{"compound": "FeSi-type chromium monosilicide(001) surface", "system": "11.4 Å thick", "method": "r2SCAN", "remark": "doubtful", "workfunction [eV]": 4.42, "expt.": "CrSi (P213): work function = 3.47 eV (298 K)"}
{"compound": "ordered Sn0.75Ge0.25Se2", "space_group": "P-3m1, trigonal", "system": "isolated sheet, number of layers: 2", "method": "PBE+D3(BJ)", "E_vac − E_VBM [eV]": 5.83}
{"compound": "Si3C", "space_group": "Imm2, orthorhombic", "method": "revPBE", "DOS within ~0.4 eV of EF [states/eV per atom]": 0.141}
{"compound": "TiTaO4 (titanium tantalum oxide)", "space_group": "I-4m2, tetragonal", "system": "(100) slab, 7.9 Å thick", "method": "PBEsol", "DOS within ~0.2 eV of EF [states/eV per atom]": 0.448, "electron spin polarization in an energy window around EF [%]": 52.75, "largest single-site spin moment (m_max) [Bohr magnetons]": 0.541}
{"compound": "fcc titanium", "method": "PBE", "DOS within ~0.4 eV of EF [states/eV per atom]": 1.690, "unscreened plasma energy averaged over polarisation directions [eV]": 5.777, "direction-averaged resistivity scaling figure of merit (ρ0λ) [10⁻¹⁶ Ω m²]": 5.491, "expt.": "Ti (P63/mmc): plasma energy = 2.52 eV (Drude fit by eye to infrared optical constants)"}
{"compound": "InAl3PAs3", "space_group": "Cm, monoclinic", "system": "Sb on the As site (site 6 of 6), 1 of 18 replaced", "method": "PBE", "unit-cell edge length a [Å]": 7.108, "b [Å]": 4.104, "c [Å]": 26.95, "average of the 4 shortest interatomic distances from the doping site [Å]": 2.644, "relative change in volume per atom [%]": 1.066}
{"compound": "Sb3GaSe4Te2", "space_group": "Cm", "system": "sheet, 2 layers", "method": "r2SCAN+D3(BJ)", "remark": "doubtful", "conduction band minimum below the vacuum level [eV]": 4.57}
{"compound": "Pb5SnS3Se3", "space_group": "P1, triclinic", "system": "Cl on the S site (next to 5 Pb and 1 Sn), 1 of 6 replaced", "method": "PBEsol", "remark": "doubtful", "substitution energy [eV]": -0.21}
{"compound": "Heusler Co2MnSi(110) surface", "space_group": "Fm-3m, cubic", "system": "7.8 Å thick", "method": "LDA", "average nearest-neighbor distance ⟨dNN⟩ [Å]": 2.327, "distance between the top and bottom atomic planes of the slab [Å]": 6.007, "minimum nearest-neighbour distance [Å]": 2.262}
{"compound": "B2 MgAu(110) surface", "space_group": "Pm-3m, cubic", "system": "6.9 Å thick", "method": "PBE", "workfunction [eV]": 3.70}
{"compound": "Hf2ZrTiO8 (hafnium zirconium titanium oxide)", "space_group": "Pm, monoclinic", "method": "PBEsol", "unit-cell edge length a [Å]": 5.331, "b [Å]": 3.399, "c [Å]": 7.578}
{"compound": "In2AlGaN4 (indium aluminum gallium nitride)", "space_group": "P3m1, trigonal", "method": "PBE", "remark": "doubtful: it includes the strain energy of another functional's geometry", "ΔH_mix relative to InGaN2 (P3m1) and InAlN2 (P3m1) [meV per atom]": 1.883}
{"compound": "FeNiTlS2 (iron nickel thallium sulfide)", "space_group": "I-4m2, tetragonal", "system": "(100) slab, 3.7 Å thick", "method": "PBE", "remark": "not the ground state", "workfunction [eV]": 4.63}
{"compound": "inverse Heusler Fe2NiSi", "method": "PBE", "DOS within ~0.2 eV of EF [states/eV per atom]": 0.861, "mean carrier speed at the Fermi energy [10⁵ m/s]": 3.057, "electron spin polarization in an energy window around EF [%]": -48.67, "largest single-site spin moment (m_max) [Bohr magnetons]": 2.625}
{"compound": "InAlN2", "space_group": "P3m1", "system": "(11-20) surface, 6.6 Å film", "method": "PBE", "remark": "doubtful: it includes the strain energy of another functional's geometry", "surface energy γ [J/m^2]": 1.42}
{"compound": "ordered Hf0.25Ti0.75N", "space_group": "R-3m, rhombohedral", "system": "neutral Hf vacancy defect, 32-atom host supercell", "method": "PBE", "average outward displacement of the defect's nearest neighbors [Å]": 0.059, "displacement d_max of the most displaced host atom [Å]": 0.085}
{"compound": "BaEuO2 (barium europium oxide)", "space_group": "P4/mmm, tetragonal", "method": "MACE-MPA-0 (machine-learned potential)", "volume [Å^3/atom]": 19.5}
{"compound": "Cs4AgAu3O4 (cesium silver gold oxide)", "space_group": "Fmm2, orthorhombic", "method": "PBE+D3(BJ)", "computed energy gap [eV]": 1.47}
{"compound": "NiCoIrSi6", "space_group": "Imm2", "method": "MACE-MPA-0 (machine-learned potential)", "volume [Å^3/atom]": 14.0}
{"compound": "alpha-cristobalite germania(001) surface", "space_group": "P41212, tetragonal", "system": "5.5 Å thick", "method": "MACE-MPA-0 (machine-learned potential)", "surface energy γ [J/m^2]": 1.35}
{"compound": "In4Te2SeS", "space_group": "Pm, monoclinic", "system": "isolated sheet, number of layers: 2", "method": "PET-OMat-S+D3(BJ) (machine-learned potential)", "cleavage energy [J/m^2]": 0.31}
{"compound": "In (indium)", "space_group": "R-3m, rhombohedral", "method": "PBE", "unit-cell edge length a [Å]": 3.538, "c [Å]": 7.585, "ρ_calc [g/cm³]": 6.956, "average nearest-neighbor distance ⟨dNN⟩ [Å]": 3.250, "minimum nearest-neighbour distance [Å]": 3.250, "expt.": "In (tetragonal, I4/mmm): density = 7.29 g/cm³ (calculated from X-ray cell)"}
{"compound": "Cd2SeTe", "space_group": "P3m1", "system": "(11-20) surface, 6.7 Å film", "method": "PBEsol", "E_vac − E_VBM [eV]": 5.62}
{"compound": "InBNAs(11-20) surface", "space_group": "R3m, rhombohedral", "system": "3.5 Å thick", "method": "PET-MAD-S 1.6 (machine-learned potential)", "surface energy γ [J/m^2]": 0.64}